Simulation summary

compound & symmetry & system & expt. & functional & remark & result \\
\hline
K$_2$ThCu$_2$S$_4$ & C2/m, #12 & - & - & PET-OMat-S+D3(BJ) (machine-learned potential) & - & volume 22.1 Å³/atom \\
Sn3NO4F3 & R3 & - & - & SevenNet-0 (machine-learned potential) & - & elastic constant C44 4.74 GPa; Poisson's ratio (Hill average) 0.274; longitudinal speed of sound in a polycrystal 2.335 km/s; transverse speed of sound in a polycrystal 1.303 km/s; elastic Debye temperature 162.7 K \\
potassium niobate (KNbO$_3$) & P4mm, #99 & uniaxially strained by -1.5% along [001] & unstrained KNbO3 (P4mm): volume = 12.98 Å³/atom (diffraction) & optB88-vdW & - & volume 13.0 Å³/atom \\
Co2SnSi2 & P-3m1 & - & - & r²SCAN-L & - & density of states within about 0.2 eV of the Fermi level 0.383 states/eV per atom \\
BaZn$_2$GaGe & I$\bar{4}$m2, #119 & - & - & DFT-PBEsol & - & density of states within about 0.2 eV of the Fermi level 0.418 states/eV per atom; shear modulus (Hill average) 28.79 GPa; Young's modulus (Hill average) 73.77 GPa; elastic constant C11 84.61 GPa; elastic constant C12 35.84 GPa; elastic constant C13 44.92 GPa \\
Sr$_2$MgSb$_2$ & Cmc2$_1$, #36 & uniaxially strained by -2.4% along [001] & - & DFT-PBEsol & - & volume 32.6 Å³/atom \\
MgAl$_5$ & P$\bar{6}$2m, #189 & - & - & DFT-r2SCAN & doubtful & density of states within about 0.2 eV of the Fermi level 0.398 states/eV per atom \\
Ta4GaInC2 & P-6m2 & - & - & PET-OMat-S (machine-learned potential) & - & shear modulus (Hill average) 102.3 GPa; Young's modulus (Hill average) 257.6 GPa; elastic constant C11 300.7 GPa; elastic constant C12 106.2 GPa; elastic constant C13 125.1 GPa; elastic constant C33 287.3 GPa \\
CaPtSi & P4/nmm, #129 & - & - & DFT-HSE06 & - & density of states within about 0.2 eV of the Fermi level 0.412 states/eV per atom \\
Mg2GeSe4 & Fd-3m & at 4.5 GPa & - & BLYP & - & lowest optical phonon at the zone centre (negative if imaginary) 39.81 cm⁻¹ \\
ordered Cs$_{0.75}$Rb$_{1.25}$S & Pm, #6 & - & - & DFT-r2SCAN & - & formation energy -1.21 eV/atom \\
In2ZrTi & P4mm & - & - & DFT-r2SCAN & - & volume 21.7 Å³/atom \\
zinc-blende Sn$_{0.5}$Ge$_{0.5}$ & - & - & - & DFT-HSE06 & - & density of states within about 0.2 eV of the Fermi level 0.007 states/eV per atom \\
CrAu$_4$ & I4/m, #87 & - & - & DFT-HSE06 & not the ground state & lowest optical phonon at the zone centre (negative if imaginary) 70.78 cm⁻¹ \\
Ba2MgSe2Cl2 & I4/mmm & - & - & DFT-PBEsol & without LO-TO splitting & highest zone-center phonon 307 cm-1 \\
Ag$_2$In$_2$SeS$_3$ & C2, #5 & +1.5% equibiaxial strain in (001), other strain components zero & - & optB86b-vdW & - & computed smallest direct gap 0.256 eV \\